DFT results

Crystal & Space group & System & Theory & Result & measured \\
\hline
SiSn & P-3m1 & - & DFT-PBE & elastic stiffness constant C33 108.9 GPa; elastic stiffness constant C44 22.53 GPa & - \\
TiMo3N2 & Imm2 & -1% equibiaxial strain in (001) & PET-MAD-S 1.6 (machine-learned potential) & strain energy per atom 3.571 meV per atom; direction-averaged in-plane stress σip (positive for tension) -4.839 GPa & - \\
barium titanate (BaTiO3) & Amm2 & - & DFT-PBEsol & lowest q = 0 optical phonon frequency ν_opt (minus sign if imaginary) -73.39 cm⁻¹; average ε∞ 6.134; static refractive index n(0) averaged over directions 2.477 & refractive index = 2.395 (orthorhombic, at 589 nm, least principal value); BaTiO3 (tetragonal perovskite, P4mm): electronic permittivity = 5.3 (single crystal, ellipsometry) \\
lutetium pyrosilicate (Lu2Si2O7) & C2/m & - & rev-vdW-DF2 & average electron effective mass 0.47 mₑ & - \\
ZrPtS4 & P2/m & -1.2% uniaxial strain parallel to [010] & PBE+D3(BJ) & V/N 19.6 Å³ per atom & - \\
Na2CoFeO4 & P-3m1 & - & DFT-PBE & ΔEf -1.33 eV/atom & - \\
ZrTaN2 & P-6m2 & on the lattice of ZrMoN2 & DFT (r2SCAN) & theoretical energy gap 0.00 eV & - \\
T2-Mo5B2Si & - & pressure: 20 GPa & DFT (r2SCAN) & mean density of states in a window of roughly ±0.4 eV centred on EF 0.552 states/eV per atom & - \\
CuInW2O8 & P2 & - & DFT-PBE & bulk modulus K 124 GPa & - \\
Ta2PdS6 & C2/m & [010] axis strained by +3%, remaining dimensions unchanged & PBE+D3(BJ) & mean distance to the closest neighbouring atom 2.408 Å; distance from tantalum to the closest atom in its first coordination shell 2.493 Å; distance from tantalum to the furthest atom in its first coordination sphere 2.592 Å & - \\
LiRuZn2 & Fm-3m & constrained to the ScRuZn2 lattice & DFT-PBE & Fermi velocity averaged over the Fermi surface 4.265 10⁵ m/s & - \\
Sn2WSiO8 & R3m & - & HSEsol & theoretical energy gap 3.04 eV & - \\